DFT results

formula & symmetry & system & experiment & functional & remark & result \\
\hline
InCu4Sn & F-43m & - & - & PET-OMat-S (machine-learned potential) & - & V/N 16 Å³ per atom \\
MnAu$_{5}$ & P$\bar{6}$2m & +6.75% shear strain between [0001] and [1-100] & - & HSE & - & electronic density of states near the Fermi level (within about 0.2 eV) 0.261 states/eV per atom; degree of spin polarisation around E$_{F}$ -12.08 %; largest local spin magnetic moment μ$_{spin}$ 4.609 Bohr magnetons; total energy per atom referenced to zero strain 5.124 meV atom⁻¹; shear stress component 1.542 GPa \\
CaNi$_{3}$ZnAl & P2/m & - & - & HISS & - & electronic density of states near the Fermi level (within about 0.2 eV) 0.361 states/eV per atom; polycrystalline shear modulus in the Voigt-Reuss-Hill approximation 52.45 GPa; modulus of elasticity (Hill average) 135.3 GPa; ν$_{VRH}$ 0.290; longitudinal sound velocity v$_{l}$ (polycrystalline) 5.546 km/s; transverse wave speed c$_{T}$ in a polycrystalline solid 3.018 km/s \\
titanium ditelluride & P6$_{3}$mc & +3% biaxial strain in the (0001) plane & - & rVV10 & - & electronic density of states near the Fermi level (within about 0.2 eV) 0.574 states/eV per atom; total energy per atom referenced to zero strain 11.89 meV atom⁻¹; mean in-plane normal stress in the tension-positive convention 2.134 GPa \\
Sb$_{4}$AlNAs$_{4}$ & I$\bar{4}$ & +0.5% uniaxial strain along [110] & - & r²SCAN & - & electronic density of states near the Fermi level (within about 0.2 eV) 0.072 states/eV per atom; total energy per atom referenced to zero strain 0.072 meV atom⁻¹; σ$_{uniaxial}$ (tensile > 0) 0.192 GPa \\
SrAg2Se2 & P-3m1 & - & - & HSE & - & lattice parameter along the a axis 4.461 angstrom; c-axis length 7.256 angstrom; ρ 6.124 g/cm3; avg. NN distance r$_{NN}$ 2.831 angstrom \\
CdSc$_{3}$N & Pm$\bar{3}$m & - & - & AM05 & - & enthalpy of formation -1.0 eV/atom \\
AgAuSnO$_{2}$ & C2/c & - & - & LAK & - & CBM effective mass 0.46 m₀ \\
ordered CuIn$_{0.5}$Ga$_{0.5}$TeSe & P1 & - & - & r²SCAN & - & CBM effective mass 0.06 m₀ \\
CsCl-type FeV & - & -3% biaxial strain in the (001) plane & unstrained FeV (Pm-3m): volume 12.32 Å³/atom (diffraction) & LDA & doubtful & V/N 11 Å³ per atom \\
Sc$_{2}$ZrGa & P4/mmm & - & - & r²SCAN & - & ρ 4.881 g/cm3; avg. NN distance r$_{NN}$ 2.986 angstrom; lattice parameter along the a axis 3.268 angstrom; c-axis length 7.989 angstrom; mean distance between the zirconium site and the 12 closest atoms 3.227 angstrom \\
Hf$_{2}$CS & R3m & - & - & SCAN & doubtful: the average over energy may be far from the value at the Fermi level itself, and can even change the other way & electronic density of states near the Fermi level (within about 0.2 eV) 0.099 states/eV per atom \\